Simulation summary

Formula, Space group, Case, Functional, Remark, Result, experiment
HfGeTi2O8, Pmm2, -, PBE+D3(BJ), -, lattice constant a 3.094 Å; lattice constant b 3.721 Å; lattice constant c 11.79 Å; density 5.810 g/cm³; mean distance to the nearest neighbour 1.898 Å; shortest distance from Hf to its first shell of neighbours 1.927 Å, -
chalcopyrite copper indium telluride, -, -, GLLB-SC, -, theoretical band gap 0.7 eV, band gap = 1.06 eV
TaMo, Cmmm, -, DFT (r2SCAN), -, formation energy -0.1 eV per atom, -
Cd2SbCl, P3m1, -, DFT (PBE), without LO-TO splitting, highest zone-center phonon frequency 164 cm⁻¹, -
Ru3Si2, P-6m2, same cell size and shape as Ru3Ge2, DFT (r2SCAN), -, density of states within about 0.2 eV of the Fermi level 1.024 states/eV per atom, -
FePb2TaO6, Fm-3m, -, DFT (PBE), -, largest spin moment on one atom 3.998 μB, "FePb2TaO6 (alloy, R3m): ordered moment = 3.08 μB (for Fe, 10 K, neutron powder diffraction)"
Li2Be2CS, P4mm, -, RPBE, -, hole mass (harmonic mean over directions) 0.750 m_e, -
Mo5Ni, P-6m2, -, DFT (PBE), -, formation energy 0.3 eV per atom, -
MgZnO2, P-4m2, -, DFT (PBE), -, volume 12 Å³ per atom, -
ordered Sc0.5In0.5N, C2/m, -, DFT (PBE), -, hole mass (harmonic mean over directions) 0.537 m_e, -
ordered SnS1.75Te0.25, P3m1, "(0001) biaxial strain, ε∥ = +3%, ε⊥ = 0", r2SCAN+D3(BJ), -, "density of states within about 0.4 eV of the Fermi level 0.117 states/eV per atom; energy relative to the unstrained cell 19.23 meV/atom; mean in-plane stress, positive in tension 4.059 GPa", -
Ga6SbAs5, P3m1, "(11-20) biaxial strain, ε∥ = +4.5%, ε⊥ = 0", DFT (PBEsol), -, mean distance to the nearest neighbour 2.545 Å; shortest distance from Sb to its first shell of neighbours 2.628 Å; longest distance from Sb to its first shell of neighbours 2.773 Å, -
Mg2ZnO3, P-6m2, ε_biax = -1% in the (0001) plane, DFT (r2SCAN), -, lattice constant a 3.441 Å; lattice constant c 12.82 Å; density 4.093 g/cm³; mean distance to the nearest neighbour 1.987 Å; shortest distance from Mg to its first shell of neighbours 1.986 Å; longest distance from Mg to its first shell of neighbours 2.153 Å, -
molybdenum ditelluride (MoTe2), -, 2D sheet, DFT (PBEsol), -, mean distance to the nearest neighbour 2.701 Å; height between the outermost atoms 3.605 Å; lattice constant a 3.483 Å; mean distance from the Te site to its 3 nearest neighbours 2.701 Å, -
GaAlPSb, R3m, -, PBE+D2, doubtful: it includes the strain energy of another functional's geometry, formation energy -0.3 eV per atom, -
ordered Cd0.5Hg0.5Se, P3m1, "(11-20) biaxial strain, ε∥ = -4.5%, ε⊥ = 0", Stillinger-Weber (force field), -, lowest optical phonon at the zone centre (negative if imaginary) 58.64 cm⁻¹, -